Calculated properties

monoclinic lithium cerium plutonium sulfide Li2CePuS4 in P2/m, monoclinic was studied in r²SCAN shifted to the HSE06 gap, where its RI (long-wavelength limit) equals 2.36, its optical dielectric constant equals 5.58, its 589 nm refractive index equals 3.05, its Δn(λ → ∞) equals 0.248, its optical birefringence at 589 nm equals 1.056 and its direct absorption onset at α = 1 μm⁻¹ equals 2.02 eV. AgCu3O4 in P42/m was studied in r²SCAN shifted to the HSE06 gap, where its RI (long-wavelength limit) equals 3.19, its optical dielectric constant equals 10.2, its 589 nm refractive index equals 3.24, its Δn(λ → ∞) equals 0.195, its optical birefringence at 589 nm equals 0.345 and its direct absorption onset at α = 1 μm⁻¹ equals 1.70 eV. In experiments on CdO (Fm-3m), the electronic permittivity is 5.4. In experiments on CdO (monteponite (halite type), Fm-3m), the refractive index is 2.49 (at 589 nm). CdO in I4/mcm was studied in r²SCAN shifted to the HSE06 gap, where its RI (long-wavelength limit) equals 2.06, its optical dielectric constant equals 4.25, its 589 nm refractive index equals 2.31, its Δn(λ → ∞) equals 0.040, its optical birefringence at 589 nm equals 0.048 and its direct absorption onset at α = 1 μm⁻¹ equals 1.92 eV. triclinic cobalt manganese vanadium oxide CoMnV4O12 in P1, triclinic was studied in r²SCAN+U shifted to the HSE06 gap, where its RI (long-wavelength limit) equals 2.16, its optical dielectric constant equals 4.66, its 589 nm refractive index equals 2.29, its Δn(λ → ∞) equals 0.164, its optical birefringence at 589 nm equals 0.232 and its Abbe number Vd equals 8.7. monoclinic barium samarium technetium nitride BaSmTcN4 in P21/m, monoclinic was studied in r²SCAN shifted to the HSE06 gap, where its RI (long-wavelength limit) equals 2.48, its optical dielectric constant equals 6.13, its 589 nm refractive index equals 2.64, its Δn(λ → ∞) equals 0.141, its optical birefringence at 589 nm equals 0.163 and its direct absorption onset at α = 1 μm⁻¹ equals 3.04 eV. rhombohedral BiBO3 in R-3c, rhombohedral was studied in r²SCAN shifted to the HSE06 gap, where its RI (long-wavelength limit) equals 2.09, its optical dielectric constant equals 4.38, its 589 nm refractive index equals 2.16, its Δn(λ → ∞) equals 0.063, its optical birefringence at 589 nm equals 0.069 and its Abbe number Vd equals 23. Within r²SCAN+rVV10 shifted to the HSE06 gap, rhombohedral rubidium zinc neptunium chloride RbZn2NpCl8 in R-3, rhombohedral is found to have a RI (long-wavelength limit) of 1.72, an optical dielectric constant of 2.95, a 589 nm refractive index of 1.74, a Δn(λ → ∞) of 0.029, an optical birefringence at 589 nm of 0.033 and an Abbe number Vd of 44. Within r²SCAN+U shifted to the HSE06 gap, rhombohedral LaCr3(BO3)4 in R32, rhombohedral is found to have a RI (long-wavelength limit) of 1.90, an optical dielectric constant of 3.59, a 589 nm refractive index of 1.93, a Δn(λ → ∞) of 0.079, an optical birefringence at 589 nm of 0.085 and an Abbe number Vd of 41. Within r²SCAN+rVV10 shifted to the HSE06 gap, triclinic C32H28Cu2N4O12 in P-1, triclinic is found to have a RI (long-wavelength limit) of 1.71, an optical dielectric constant of 2.91, a 589 nm refractive index of 1.73, a Δn(λ → ∞) of 0.179, an optical birefringence at 589 nm of 0.197 and an Abbe number Vd of 35. zero-dimensional perovskite Cs4PbBr6 in R-3c, rhombohedral was studied in r²SCAN shifted to the HSE06 gap with spin–orbit coupling, where its RI (long-wavelength limit) equals 1.81, its optical dielectric constant equals 3.27, its 589 nm refractive index equals 1.87, its Δn(λ → ∞) equals 0.010, its optical birefringence at 589 nm equals 0.010 and its Abbe number Vd equals 18. Within r²SCAN+rVV10 shifted to the HSE06 gap, monoclinic CdSb2S4 in C2/m, monoclinic is found to have a RI (long-wavelength limit) of 2.84, an optical dielectric constant of 8.08, a 589 nm refractive index of 3.23, a Δn(λ → ∞) of 0.415, an optical birefringence at 589 nm of 0.600 and a direct absorption onset at α = 1 μm⁻¹ of 2.30 eV. orthorhombic MnSbO4 in Pbcn, orthorhombic was studied in r²SCAN+U shifted to the HSE06 gap, where its RI (long-wavelength limit) equals 2.17, its optical dielectric constant equals 4.73, its 589 nm refractive index equals 2.35, its Δn(λ → ∞) equals 0.096, its optical birefringence at 589 nm equals 0.114 and its direct absorption onset at α = 1 μm⁻¹ equals 2.48 eV.